Crystal  Space group  Case  Method  Remark  Result  observed
InGaSTe  -  two-dimensional crystal, 2L, θ = 180°, S atop Ga  r2SCAN+D3(BJ)-ATM  -  interlayer binding energy of the bilayer 0.209 J/m²  -
MoSTe  P6₃mc, hexagonal  -  PBE+D3(BJ)  -  average volume per atom 20.3 Å³ per atom  -
Zr₂TaTiSi₄  Pm, monoclinic  (2,2) superlattice  PBEsol  -  average volume per atom 16.0 Å³ per atom  -
SnGe₃Te₂Se₂  Cm, monoclinic  (4,4) superlattice  PBEsol  -  crystal density 6.192 g/cc; ⟨dNN⟩ 2.761 angstrom; cell length a 7.280 angstrom; cell length b 4.114 angstrom; c lattice constant 26.94 angstrom; ∠(a, c) of the conventional cell 94.52 °  -
Pb2HfTiN4  Pmc21  2 + 2 superlattice  PBE  doubtful: it includes the strain energy of another functional's geometry  formation energy from the elements -0.78 eV/atom  -
marcasite-type FeSe2  Pnnm  -  PET-OMat-S+D3(BJ) (machine-learned potential)  -  formation energy from the elements -0.46 eV/atom  formation enthalpy = -108.7 kJ/mol (powder, 298.15 K, assessed thermochemical data)
CuAu-I-type Ga₂SbAs  -  (1,1) superlattice  PBEsol  doubtful: the k-mesh, or the interpolation on it, may be too coarse  elastic-constant Debye temperature TD 271.8 K  -
tetragonal AgInSe₂  -  -  PET-OMat-S+D3(BJ) (machine-learned potential)  -  average volume per atom 27.8 Å³ per atom  volume = 27.00 Å³/atom (diffraction)